First-principles data

Q: What does r²SCAN give for Na₂TiO₃ in C2/c?
A: The lattice constant a is 9.891 Å, the cell parameter along the b axis is 6.443 Å, the c-axis lattice parameter is 5.531 Å, the density ρ is 2.964 g/cm³, the mean distance to the closest neighbouring atom is 1.989 Å and the cell angle beta (conventional cell) is 115.6 °.
In experiments on it, a = 13.021, b = 13.922, c = 9.526 Å (beta, monoclinic, powder XRD, on the paper's own axes). In experiments on Na2TiO3 (phase not stated), the density is 3.19 g/cm³.

Q: What does rVV10 give for SbNTe in P2₁/c (+1% isotropic strain within the (001) plane)?
A: The lattice constant a is 8.849 Å, the cell parameter along the b axis is 4.841 Å, the c-axis lattice parameter is 9.894 Å, the density ρ is 4.180 g/cm³, the mean distance to the closest neighbouring atom is 2.242 Å and the distance from tellurium to the closest atom in its first coordination shell is 2.810 Å.

Q: What does r²SCAN give for AuGaSe2 in P42/m?
A: The lattice constant a is 6.203 Å, the c-axis lattice parameter is 6.402 Å, the density ρ is 5.726 g/cm³, the mean distance to the closest neighbouring atom is 2.432 Å and the mean nearest-neighbour (NN) distance of gold for a coordination number of 2 is 2.426 Å.

Task: estimate the HSE06 result for ordered Ba₀.₂₅Sr₀.₇₅O in Pm-3m.
Answer: lattice constant a 5.264 Å, density ρ 5.286 g/cm³, mean distance to the closest neighbouring atom 2.632 Å, distance from strontium to the closest atom in its first coordination shell 2.632 Å and longest Sr–neighbour distance in the first coordination sphere 2.632 Å

Q: What does HSE06 give for GaAs in P42/mnm?
A: The lattice constant a is 6.942 Å, the c-axis lattice parameter is 4.021 Å, the density ρ is 4.957 g/cm³, the mean distance to the closest neighbouring atom is 2.446 Å and the mean nearest-neighbour (NN) distance of arsenic for a coordination number of 4 is 2.466 Å.
As measured, GaAs (zincblende, F-43m) has a density of 5.32 g/cm³ (300 K).

Q: What does r²SCAN give for LaScZn₂ in P4/mmm?
A: The lattice constant a is 3.491 Å, the c-axis lattice parameter is 7.262 Å, the density ρ is 5.903 g/cm³ and the mean distance to the closest neighbouring atom is 2.970 Å.

Task: estimate the r²SCAN result for PdAl₂ in Fm-3m.
Answer: lattice constant a 5.897 Å, density ρ 5.194 g/cm³, mean distance to the closest neighbouring atom 2.554 Å and mean nearest-neighbour (NN) distance of palladium for a coordination number of 8 2.554 Å

Q: What does r²SCAN give for Ti₆SeO₅ in P-62m (-1% isotropic strain within the (10-10) plane)?
A: The lattice constant a is 5.097 Å, the c-axis lattice parameter is 5.778 Å, the density ρ is 5.749 g/cm³, the mean distance to the closest neighbouring atom is 2.178 Å, the distance from oxygen to the closest atom in its first coordination shell is 2.136 Å and the longest O–neighbour distance in the first coordination sphere is 2.299 Å.

Task: estimate the GGA-PBEsol result for CaInSn4 in C2/m.
Answer: lattice constant a 8.106 Å, cell parameter along the b axis 10.29 Å, c-axis lattice parameter 4.733 Å, density ρ 6.520 g/cm³, mean distance to the closest neighbouring atom 3.096 Å and mean nearest-neighbour (NN) distance of calcium for a coordination number of 14 3.496 Å

Q: What does r²SCAN give for SrMn₂F₆ in P-31m?
A: The lattice constant a is 5.536 Å, the c-axis lattice parameter is 5.151 Å, the density ρ is 3.783 g/cm³ and the mean distance to the closest neighbouring atom is 2.151 Å.

Q: What does r²SCAN give for Rh₂Ga₂Ge in P-3m1?
A: The lattice constant a is 4.134 Å, the c-axis lattice parameter is 5.236 Å, the density ρ is 8.955 g/cm³ and the mean distance to the closest neighbouring atom is 2.514 Å.

Task: estimate the r²SCAN result for NaSrP in F-43m.
Answer: lattice constant a 7.035 Å, density ρ 2.701 g/cm³ and mean distance to the closest neighbouring atom 3.046 Å